Computed values

* AlSb (F-43m), -3% uniaxial strain along [001]: B3LYP calculated band gap E_g 2.16 eV; vs experiment: unstrained AlSb (F-43m): band gap = 1.6 eV (300 K)
* CZTSe (Cu2ZnSnSe4) (No. 121), ε = -3% along [001], all other strain components zero: PBE+rVV10L calculated band gap E_g 0.00 eV; vs experiment: unstrained Cu2ZnSnSe4 (kesterite, I-4): band gap = 1.05 eV (direct, at zone centre, diffuse reflectance and transmission)
* SbTaF8 (No. 65): HSE06@PBE calculated band gap E_g 4.07 eV
* zirconium titanate (ZrTiO4) (No. 65): r2SCAN calculated band gap E_g 2.56 eV; vs experiment: ZrTiO4 (alloy, Pbcn): band gap = 3.65 eV (diffuse reflectance at room temperature)
* SnSi4C5 (No. 156), [1-100] axis strained uniaxially by -3%: PBE calculated band gap E_g 0.29 eV
* Cd2SeTe (No. 160), (0001)-plane biaxial strain: +3%: HSEsol calculated band gap E_g 1.02 eV
* LiAg2In (No. 225), using the LiAg2Ge cell parameters: LDA calculated band gap E_g 0.00 eV
* Ge2SSe (No. 11), [010] axis strained uniaxially by +0.75%: rev-vdW-DF2 calculated band gap E_g 0.92 eV; vs experiment: unstrained Ge2SSe (alloy, Pnma): band gap = 1.28 eV (optical absorption)
* InAl2Sb3 (No. 156), [0001] axis strained uniaxially by +1%: HSE06@PBE calculated band gap E_g 1.29 eV
* boron arsenide (BAs) (No. 194), (0001)-plane biaxial strain: -0.5%: LDA calculated band gap E_g 0.00 eV; vs experiment: unstrained BAs (cubic (zinc blende), F-43m): band gap = 1.82 eV (single crystal, 300 K, UV-visible absorption)
* germanium selenide (GeSe), atomically thin sheet, in-plane strain: +0.75%, biaxial: PBEsol+SOC calculated band gap E_g 0.94 eV
* Pt3NiSi4 (No. 6), (001)-plane biaxial strain: +2%: RPBE calculated band gap E_g 0.00 eV
* LuVS4 (I41/amd), -3% uniaxial strain along [110], other dimensions held: r2SCAN calculated band gap E_g 0.78 eV
* Si3Ge13 (P3m1): PBE calculated band gap E_g 0.00 eV
* AgMg2OH3 (No. 123): PBE calculated band gap E_g 0.00 eV
* LaYAl2O6 (No. 121), -3% (001) biaxial strain, out-of-plane dimension fixed: optB86b-vdW calculated band gap E_g 3.57 eV